First-principles data

According to MACE-MPA-0 (machine-learned potential), CuS [C2/m] has a volume per atom of 16.3 Å3/atom. In experiments on CuS (P63/mmc), the volume is 17.04 Å³/atom (diffraction). According to r²SCAN, Mg3TaO4 [Cmmm, No. 65] has a volume per atom of 9.8 Å3/atom. At the PET-OMAD-S+D3(BJ) (machine-learned potential) level, ordered Ta0.25Nb0.75P2 [P1, No. 1] (+2.4% isotropic strain within the (001) plane) shows a volume per atom of 15.5 Å3/atom. At the r²SCAN level, ZrMnO4 [P21/c, No. 14] shows a volume per atom of 11.0 Å3/atom. At the rVV10 level, Ta4ReSe10 [Cm, No. 8] shows a volume per atom of 22.4 Å3/atom. At the PBEsol level, Y2ScGaN4 [Pmmm, No. 47] shows a volume per atom of 12.6 Å3/atom. At the HSE12s+SOC level, PdSn6 [P4/mmm, No. 123] shows a volume per atom of 25.3 Å3/atom. According to vdW-DF2, Mn2Fe5Pt [P4mm] has a volume per atom of 12.9 Å3/atom. At the r²SCAN level, Ti2SiC [P63/mmc, No. 194] shows a volume per atom of 12.9 Å3/atom. At the rVV10 level, B2 cobalt monosilicide (spin-polarized, FM) shows a volume per atom of 10.9 Å3/atom. At the MACE-MPA-0 (machine-learned potential) level, LiBa4Bi3O12 [Im-3m, No. 229] (uniaxial strain ε = -2% along [111]) shows a volume per atom of 15.9 Å3/atom. According to MACE-MPA-0 (machine-learned potential), BaLaMn2S5 [P4/mmm] (+1.5% biaxial strain in the (001) plane) has a volume per atom of 23.5 Å3/atom. At the PBEsol level, Sc2NAs [R-3m, No. 166] shows a volume per atom of 15.0 Å3/atom. According to r²SCAN, Au (gold) (uniaxial strain ε = +2.4% along [110]) has a volume per atom of 17.6 Å3/atom. Experiment gives unstrained Au (Fm-3m) a volume of 16.96 Å³/atom (diffraction). According to SevenNet-0 (machine-learned potential), VMoPt14 [Imm2, No. 44] has a volume per atom of 15.6 Å3/atom. At the N12 level, RbPbBi [P63mc, No. 186] shows a volume per atom of 43.3 Å3/atom. According to MS-PBEl, NbS [I41md] has a volume per atom of 15.5 Å3/atom. Measurements on NbS (P-6m2) find a volume of 15.55 Å³/atom (diffraction). At the PBEsol level, Zr5Ru4In [P4/mmm, No. 123] (uniaxial strain ε = +2.4% along [100]) shows a volume per atom of 18.0 Å3/atom. At the PBEsol level, MgHF [Pmn21] shows a volume per atom of 10.6 Å3/atom. At the PBEsol level, InGa3AsSb3 [Pmm2, No. 25] shows a volume per atom of 28.5 Å3/atom. According to HSE06+D3, ZrP2O6H2 [P-3m1, No. 164] (+0.8% isotropic strain within the (0001) plane) has a volume per atom of 12.9 Å3/atom. As measured, unstrained ZrP2O6H2 (P-3m1) has a volume of 12.89 Å³/atom (diffraction). According to r²SCAN, Mn7Cr [I4/mmm, No. 139] (remark: doubtful) has a volume per atom of 12.9 Å3/atom. At the PBEsol level, CoFe [C2/m] (-1.5% biaxial strain in the (001) plane) shows a volume per atom of 9.7 Å3/atom. As measured, unstrained CoFe (Pm-3m) has a volume of 11.66 Å³/atom (diffraction). According to PBEsol, CoPt6Al [P4/mmm, No. 123] has a volume per atom of 14.3 Å3/atom.